Computed values

SnPbZrTiO6 (R3m) was studied in MACE-MPA-0 (machine-learned potential), where its mean atomic volume equals 14 Å^3/atom.

ordered AlAs0.5P0.5 (P-4m2) was studied in PBEsol+D3, where its mixing energy relative to AlAs and AlP in the F-43m structure equals 6.763 meV atom⁻¹.

Within AM05, a CoNiAlAs(010) slab (Pmc2_1) (film 17.1 angstroms in thickness) is found to have a DOS within ~0.2 eV of EF of 0.434 states/eV per atom.

a Ga3NSb2(100) slab (I-4m2) (film 7.8 angstroms in thickness) was studied in MACE-MPA-0 (machine-learned potential), where its surface energy σ equals 0.2 J/m2.

Within HSEsol, a substitutional tin impurity at the antimony site in Ga3PAsSb (P3m1) (1/4 substitution) (remark: doubtful) is found to have a M_tot per cell of 0.012 μ_B and a maximum atom-resolved spin moment of 0.003 μ_B.

In the lab, undoped LiBO2 (P21/c) shows an optical gap of 7.56 eV (vacuum-UV transmission cutoff). Within r2SCAN, Zn substituting for B in LiBO2 (I-42d) (25% Zn) is found to have a calculated maximum bandgap in the neighbourhood of the Fermi energy of 5.752 eV and a calculated gap between the highest occupied and lowest unoccupied levels of 0.000 eV.

Within HSE06, a Pb2OFCl(110) slab (Cmme) (film 8.0 angstroms in thickness) is found to have a calculated band gap Eg of 3.5 eV.

a NaBiF6(001) slab (Fm-3m) (film 8.6 angstroms in thickness) was studied in SevenNet-0 (machine-learned potential), where its surface energy σ equals 0.0 J/m2.

a SnGe4Si(11-20) slab (P3m1) (H-terminated 6.1 Å slab) was studied in r2SCAN (remark: doubtful: it includes the strain energy of another functional's geometry), where its surface formation energy with respect to the bulk and H2 molecules equals 0.274 J/m2.

Within PBEsol, W2Co2CSe (Pmn2_1) is found to have an a of 3.818 Å, a cell length b of 5.551 Å, a lattice parameter c of 6.696 Å, a mass density of 13.49 g/cm³, an avg. NN distance rNN of 2.070 Å and a minimum interatomic distance of 1.933 Å.

Ta2WMo3C3N3 (P31m) was studied in PET-OMat-S (machine-learned potential), where its G_Hill equals 162.7 GPa, its Hill Young's modulus EH equals 419.2 GPa, its c11 equals 552.6 GPa, its c12 equals 243.5 GPa, its c13 equals 201.8 GPa and its c33 equals 570.9 GPa.

Within PET-OMat-S (machine-learned potential), MgCd2Zn2CoO6 (Cm) is found to have a G_Hill of 30.50 GPa, a Hill Young's modulus EH of 83.78 GPa, a maximum zone-centre phonon frequency ω_max of the modelled cell of 542.5 cm^-1 and a mixing energy relative to MgCd2Zn3O6 and MgCd2Co3O6 in the Cm structure of -0.448 meV atom⁻¹.

Within revPBE, Mg2ZnS3 (P-3m1) is found to have a calculated band gap Eg of 1.7 eV.

Within PBEsol, a sheet of GeC is found to have an E_vac − E_CBM of 2.9 eV.

A neutral aluminum vacancy in AlBN2 (P3m1) (36-atom supercell at -1% equibiaxial strain parallel to (0001), pure elements as reservoirs) was studied in LDA (remark: doubtful: it includes the strain energy of another functional's geometry), where its defect formation energy equals 8.2 eV.

In experiments on bulk Y2O3 (Ia-3), the band gap is 5.6 eV (approximate value). an Y2O3(0001) slab (R-3c) (film 5.1 angstroms in thickness) was studied in HSE06@PBE, where its calculated Eg (direct) equals 3.853 eV.

Within rev-vdW-DF2, NbMo2TiN4 (P2/m) is found to have a DOS within ~0.4 eV of EF of 0.334 states/eV per atom.

A neutral indium vacancy (site 3 of 3) in ordered Sc0.5In0.5N (Amm2) (relative to the pure elements, supercell of 24 atoms) was studied in MACE-MPA-0+D3(BJ) (machine-learned potential), where its defect formation energy equals 3.3 eV.

Within PBE, the (111) surface of CdH2 (Fm-3m) (8.8 Å film) is found to have a vacuum work function of 4.6 eV.

Within PBEsol, a neutral germanium-on-silicon antisite defect (site 3 of 3) in GeSi3C3Sn (P3m1) (relative to the pure elements, supercell of 32 atoms) (remark: doubtful: it includes the strain energy of another functional's geometry) is found to have a defect formation energy of 0.9 eV.

Within PBEsol, an ordered Hf0.5Zr0.5C(10-10) slab (R-3m) (film 5.7 angstroms in thickness) is found to have an avg. NN distance rNN of 2.135 Å, a distance between the top and bottom atomic planes of the slab of 4.385 Å and a minimum interatomic distance of 2.123 Å.

Measurements on GaInO3 (P63/mmc) find a volume of 11.42 Å³/atom (diffraction). GaInO3 (R3) was studied in SevenNet-l3i5 (machine-learned potential), where its mean atomic volume equals 12 Å^3/atom.

Within LDA, a neutral antimony-on-tellurium antisite defect (site 1 of 4) in PbSb4Te7 (P-3m1) (relative to the pure elements, supercell of 36 atoms) is found to have a defect formation energy of 0.5 eV.

PdIr3Co6 (Pm) was studied in SevenNet-0 (machine-learned potential), where its B0 equals 218 GPa.

An ultrathin sheet of ordered BiSbSe0.5Te2.5 was studied in r2SCAN+rVV10, where its ionisation energy equals 5.3 eV.

Within PBE, Nb3Co3Ge2Si (P-62m) is found to have a spin polarization around the Fermi energy of -2.20 % and a maximum atom-resolved spin moment of 0.451 μ_B.

Within PBE+D3(BJ), the (10-10) surface of BaCu (P63/mmc) (3.9 Å film) (remark: doubtful) is found to have a DOS within ~0.2 eV of EF of 0.886 states/eV per atom.

Within TASK, a substitutional antimony impurity at the silicon site (site 2 of 3) in moissanite-6H (SiC) (1/24 substitution) (remark: doubtful) is found to have a M_tot per cell of 0.435 μ_B and a maximum atom-resolved spin moment of 0.021 μ_B.

A substitutional platinum impurity at the palladium site in PdCd3 (Pm-3m) (1/8 substitution) was studied in RPBE (remark: doubtful: it includes the strain energy of another functional's geometry), where its energy of substitution equals 0.2 eV.

a RuSeTe(100) slab (Pmn2_1) (film 7.9 angstroms in thickness) was studied in RPBE (remark: doubtful: the gap is so narrow that the bands may be crossed or inverted), where its calculated Eg (direct) equals 0.023 eV.

Within r2SCAN+D3(BJ)-ATM, a Bi2Se(10-10) slab (P-3m1) (film 3.6 angstroms in thickness) (remark: doubtful) is found to have a DOS within ~0.2 eV of EF of 0.211 states/eV per atom.

Within PBEsol, a Mn2AlB2 MAB phase(100) slab (film 10.1 angstroms in thickness) is found to have a DOS within ~0.2 eV of EF of 0.581 states/eV per atom, a spin polarization around the Fermi energy of 8.60 % and a maximum atom-resolved spin moment of 2.361 μ_B.